crystal  space group  system  experiment  functional  remark  result
orthorhombic LuMnO3  -  -  ordered moment 3.37 μB (for Mn, 8 K, neutron powder diffraction)  r2SCAN+U  -  largest atomic moment 3.34 μB; magnetisation 0.85 T; lead of parallel spins over the best other order 4 meV per magnetic atom
ZnIn2SiN4  I-42m  -  -  r2SCAN meta-GGA  -  magnetic moment 0.00 μB per atom
NaHgPO4  Cmcm  -  -  HSE06 hybrid DFT  -  calculated least direct gap 3.64 eV
rhombohedral SbI3  R-3  -  -  r2SCAN+rVV10  -  bulk modulus 13 GPa
Ba2Sb2O7  Imma  -  -  r2SCAN+rVV10  -  volume 14.7 Å³ per atom
Ca4AsBr5  Cmmm  -  -  HSE06 hybrid DFT  -  calculated least direct gap 2.82 eV
FeTa2S6  P-31m  -  -  r2SCAN meta-GGA  the magnetic order is undecided  magnetic moment 0.00 μB per atom
FeCoAl  P3m1  -  -  r2SCAN meta-GGA  -  calculated band gap 0.00 eV
Hf3SnO8  P2  -  -  r2SCAN meta-GGA  -  magnetic moment 0.00 μB per atom
Sc2CuSi2  P4/mbm  -  -  r2SCAN meta-GGA  -  formation energy -0.69 eV per atom
orthorhombic CaHfO3  Pnma  -  -  HSE06 hybrid DFT  -  calculated least direct gap 6.15 eV; density 6.96 g/cm³; energy above competing phases -34 meV/atom
CaCoSi2  Cmcm  -  -  r2SCAN meta-GGA  -  density 3.88 g/cm³; energy above competing phases 68 meV/atom; cohesive energy 4.51 eV/atom; states at Fermi level 0.53 per eV per atom
Sr4Zn3GaH4  Pmm2  -  -  r2SCAN meta-GGA  -  volume 21.8 Å³ per atom
Zn5TeSe4  I-4m2  -  -  r2SCAN meta-GGA  -  electronic permittivity by r2SCAN 6.73
Y3NiAlSe7  P63  -  -  r2SCAN meta-GGA  -  magnetic moment 0.00 μB per atom
Be2SnGeP4  I-4  -  -  the RPA on formation and cohesion (on r2SCAN's orbitals)  from white Sn  formation energy by the RPA -0.37 eV per atom
FeAs2O6  P-31m  -  -  r2SCAN+U  -  shear modulus 76 GPa; Young's modulus 196 GPa
Cs3OCl  Pnma  -  -  diffusion Monte Carlo on cohesion (with LDA's fixed nodes, against r2SCAN)  -  correction by diffusion Monte Carlo to the cohesive energy 0.07 eV per atom
Al4CO4  Cmc21  -  -  SCAN  -  calculated least direct gap 4.47 eV
ThRhSb  F-43m  -  -  r2SCAN+rVV10  -  density 10.18 g/cm³; energy above competing phases -100 meV/atom; cohesive energy 6.15 eV/atom
tetragonal SnO  -  (0 0 1) surface plane  SnO (P4/nmm): ionisation energy 4.65 eV (film, p-type, measured in air, photoelectron spectroscopy in air)  r2SCAN+rVV10  -  ionization energy 4.43 eV
zinc-blende CdSe  F-43m  -  band gap 1.7 eV (sphalerite, 300 K, direct)  HSE06 hybrid DFT  -  calculated least direct gap 1.52 eV
Mg3WN4  Pmn21  -  -  r2SCAN meta-GGA  -  volume 12.8 Å³ per atom
Mn2FeCr3O8  R-3m  -  MnFe0.5Cr1.5O4 (alloy, spinel, Fd-3m): saturation moment per atom 0.111 μB  r2SCAN+U  -  largest atomic moment 4.00 μB; magnetisation 0.00 T; lead of parallel spins over the best other order -66 meV per magnetic atom
spinel CdIn2O4  -  (1 0 0) surface plane  -  r2SCAN+rVV10  -  ionization energy 5.90 eV
MgGa2Se2S2  R-3m  -  -  r2SCAN+rVV10  -  formation energy -1.04 eV per atom
Rb2LiMnH6  P-3m1  -  -  r2SCAN meta-GGA  -  bulk modulus 18 GPa
HfO2  P42/nmc  -  HfO2 (phase not stated): cohesive energy 7.98 eV per atom (atomization enthalpy at 298 K, from measured heats, thermochemical cycle), formation enthalpy -1147.7 kJ/mol  the RPA on formation and cohesion (on r2SCAN's orbitals)  -  cohesive energy by the RPA 7.48 eV per atom; formation energy by the RPA -3.73 eV per atom
Pb4Zr3TiO12  Pm  -  -  r2SCAN meta-GGA  -  density 7.84 g/cm³; energy above competing phases 29 meV/atom; cohesive energy 6.00 eV/atom
β-Mo2N  -  (0 0 1) surface plane  -  r2SCAN meta-GGA  -  surface energy 1.96 J/m²
Sc3TaH8  I4/mmm  (1 1 1) surface plane  -  r2SCAN meta-GGA  -  surface energy 1.43 J/m²
CdSiP2  I-42d  (110) surface  -  r2SCAN+rVV10  -  surface energy 0.95 J/m²